Simulation summary

| crystal | symmetry | case | theory | computed VBM–CBM gap [eV] | observed |
|---|---|---|---|---|---|
| TiS₂ | I4̄2d | under 0.5 GPa pressure | DFT-PBEsol | 1.30 | TiS2 (CdI2 type, P-3m1) at ambient pressure: band gap 0.3 eV (single crystal) |
| rhombohedral CsGeI₃ | - | (112̄0) plane strained biaxially by -1% | HSE06@PBE | 0.96 | unstrained CsGeI3 (R3m): band gap 1.6 eV |
| Ta₂Hf₃Se₈Te₂ | P3m1 | under 2 GPa pressure | DFT-PBEsol | 0.00 | - |
| IrNi5Cu2Al8 | Cmmm | -2.4% uniaxial strain along [100] | DFT-PBE | 0.00 | - |